Q: What does rev-vdW-DF2 give for L21 SnCuNi2 (uniaxial strain ∥ [110]: +3%, transverse dimensions constant)?
A: The mean density of states in a window of roughly ±0.2 eV centred on EF is 0.554 states/eV per atom and the mean magnitude of the group velocity on the Fermi surface is 6.090 10⁵ m/s.

Q: What does MN15-L give for Co2Fe3 (I4/mmm)?
A: The mean density of states in a window of roughly ±0.2 eV centred on EF is 0.423 states/eV per atom, the spin polarization ratio near the Fermi energy is -44.67 % and the maximum site-projected spin moment is 2.863 Bohr magnetons.

Task: estimate the HSE result for Ca2LaPt2PdGa3 (Amm2) (at 3 GPa).
Answer: mean density of states in a window of roughly ±0.2 eV centred on EF 0.464 states/eV per atom

Task: estimate the GGA-PBEsol result for In2Ni2Co2CdMg (P-4m2) (pressurized to 6 GPa).
Answer: mean density of states in a window of roughly ±0.2 eV centred on EF 0.642 states/eV per atom, spin polarization ratio near the Fermi energy 8.36 % and maximum site-projected spin moment 0.311 Bohr magnetons

Task: estimate the LDA result for Ga2HgCoSr (P4/mmm).
Answer: mean density of states in a window of roughly ±0.2 eV centred on EF 0.562 states/eV per atom

Q: What does mBEEF give for Mg2Be2ZnTe5 (R3m) (at 1 GPa)?
A: The mean density of states in a window of roughly ±0.2 eV centred on EF is 0.227 states/eV per atom.

Task: estimate the BEEF-vdW result for Mo2Zn2C (P63/mmc).
Answer: mean density of states in a window of roughly ±0.2 eV centred on EF 0.792 states/eV per atom

Task: estimate the v2-sregTM result for FePtNi2 (P4/mmm).
Answer: mean density of states in a window of roughly ±0.2 eV centred on EF 0.752 states/eV per atom, spin polarization ratio near the Fermi energy -57.04 % and maximum site-projected spin moment 3.082 Bohr magnetons

Task: estimate the HSE12s result for In3Se4 (R-3m) (-1.2% uniaxial deformation along [1-100]).
Answer: mean density of states in a window of roughly ±0.2 eV centred on EF 0.150 states/eV per atom

Q: What does LDA give for AlGa3NSb3 (R3m) (fixed Ga3AlNAs3 cell)?
A: The mean density of states in a window of roughly ±0.2 eV centred on EF is 0.173 states/eV per atom.

Q: What does rev-vdW-DF2 give for InSn4AuSb4 (P2)?
A: The mean density of states in a window of roughly ±0.2 eV centred on EF is 0.487 states/eV per atom.

Q: What does r²SCAN+rVV10 give for hexagonal Pd2Ge (P-62m)?
A: The mean density of states in a window of roughly ±0.2 eV centred on EF is 0.213 states/eV per atom.

Q: What does OFR2 give for YAuSi (P63/mmc)?
A: The mean density of states in a window of roughly ±0.2 eV centred on EF is 0.389 states/eV per atom.

Task: estimate the GGA-PBEsol result for Fe5ZrSc4 (P4/mmm) (pressurized to 4 GPa).
Answer: mean density of states in a window of roughly ±0.2 eV centred on EF 1.219 states/eV per atom and maximum site-projected spin moment 0.923 Bohr magnetons

Q: What does HSE give for CoTa8 (I4/mmm) (ε_biax = -3% in the (001) plane)?
A: The mean density of states in a window of roughly ±0.2 eV centred on EF is 0.634 states/eV per atom, the strain energy Es is 31.83 meV atom⁻¹ and the half-trace of the in-plane stress tensor (compression negative) is -10.60 GPa.

Q: What does r²SCAN give for RuRhCo2Al4 (I4/mmm) (+0.75% biaxial strain in the (001) plane) (remark: doubtful: the average over energy may be far from the value at the Fermi level itself, and can even change the other way)?
A: The mean density of states in a window of roughly ±0.2 eV centred on EF is 0.243 states/eV per atom.

Q: What does GGA-PBEsol give for YCa2SrTe4 (P2/m)?
A: The mean density of states in a window of roughly ±0.2 eV centred on EF is 0.293 states/eV per atom, the Voigt–Reuss–Hill shear modulus is 26.66 GPa, the VRH-averaged elastic modulus E is 66.82 GPa, the ν_VRH is 0.253, the polycrystalline longitudinal elastic wave velocity vl is 3.971 km/s and the transverse sound velocity vt of the polycrystalline aggregate is 2.283 km/s.

Task: estimate the GGA-PBEsol result for FeAu (Pm-3m) (remark: not the ground state).
Answer: mean density of states in a window of roughly ±0.2 eV centred on EF 1.592 states/eV per atom, spin polarization ratio near the Fermi energy -81.76 %, maximum site-projected spin moment 2.831 Bohr magnetons and ΔE relative to P4/mmm 96.18 meV atom⁻¹
In the lab, FeAu (P4/mmm) shows an ordered moment of 2.5 μB (film, for Fe).

Task: estimate the LDA result for anti-CdI2-type Ti2O (P-3m1) (+1% uniaxial deformation along [0001]).
Answer: mean density of states in a window of roughly ±0.2 eV centred on EF 0.372 states/eV per atom and mean magnitude of the group velocity on the Fermi surface 3.763 10⁵ m/s

Task: estimate the optB88-vdW result for TiTe3 (P21/m) (+3% uniaxial strain along [100], other dimensions held).
Answer: mean density of states in a window of roughly ±0.2 eV centred on EF 0.368 states/eV per atom

Task: estimate the SCAN result for SnRuLa3 (Pm-3m).
Answer: mean density of states in a window of roughly ±0.2 eV centred on EF 0.516 states/eV per atom

Q: What does HSE give for GaAl5Sr4 (Amm2)?
A: The mean density of states in a window of roughly ±0.2 eV centred on EF is 0.490 states/eV per atom.

Task: estimate the GGA-PBEsol result for Hf2Ru (I4/mmm) (on the lattice of Nb2Ru).
Answer: mean density of states in a window of roughly ±0.2 eV centred on EF 0.796 states/eV per atom and mean magnitude of the group velocity on the Fermi surface 4.113 10⁵ m/s

Q: What does r²SCAN+rVV10 give for VZrMoS6 (P3m1)?
A: The mean density of states in a window of roughly ±0.2 eV centred on EF is 0.311 states/eV per atom, the spin polarization ratio near the Fermi energy is 50.87 % and the maximum site-projected spin moment is 1.278 Bohr magnetons.

Q: What does r²SCAN give for Mg4PbP2Sb2 (P4/mmm) (remark: doubtful: the average over energy may be far from the value at the Fermi level itself, and can even change the other way)?
A: The mean density of states in a window of roughly ±0.2 eV centred on EF is 0.582 states/eV per atom.

Q: What does GFN1-xTB (tight binding) give for Si (Pm-3m) ((001) biaxial strain, ε∥ = +2.25%, ε⊥ = 0)?
A: The mean density of states in a window of roughly ±0.2 eV centred on EF is 0.661 states/eV per atom, the mean magnitude of the group velocity on the Fermi surface is 7.906 10⁵ m/s, the strain energy Es is 14.78 meV atom⁻¹ and the half-trace of the in-plane stress tensor (compression negative) is 5.722 GPa.

Q: What does r²SCAN give for Pb2Zr3HfAs2 (P3m1)?
A: The mean density of states in a window of roughly ±0.2 eV centred on EF is 0.723 states/eV per atom, the Voigt–Reuss–Hill shear modulus is 32.04 GPa, the VRH-averaged elastic modulus E is 87.24 GPa, the elastic stiffness constant C11 is 117.0 GPa, the elastic stiffness constant C12 is 95.42 GPa and the elastic stiffness constant C13 is 94.76 GPa.

Q: What does r²SCAN+rVV10 give for SnMoSe3Te (Pm)?
A: The mean density of states in a window of roughly ±0.2 eV centred on EF is 0.524 states/eV per atom.

Q: What does HSE give for NiMn4Ta5 (P4/mmm) ((001) biaxial strain, ε∥ = +3%, ε⊥ = 0)?
A: The mean density of states in a window of roughly ±0.2 eV centred on EF is 0.376 states/eV per atom, the strain energy Es is 43.26 meV atom⁻¹ and the half-trace of the in-plane stress tensor (compression negative) is 15.31 GPa.

Q: What does mBEEF give for SnCo2Mg (P4/mmm)?
A: The mean density of states in a window of roughly ±0.2 eV centred on EF is 0.495 states/eV per atom and the mean magnitude of the group velocity on the Fermi surface is 2.240 10⁵ m/s.

Q: What does LDA give for GaNb2C MAX phase (-1% uniaxial deformation along [0001])?
A: The mean density of states in a window of roughly ±0.2 eV centred on EF is 0.439 states/eV per atom.

Task: estimate the HSE12s result for Ti2PSb (P63/mmc).
Answer: mean density of states in a window of roughly ±0.2 eV centred on EF 0.282 states/eV per atom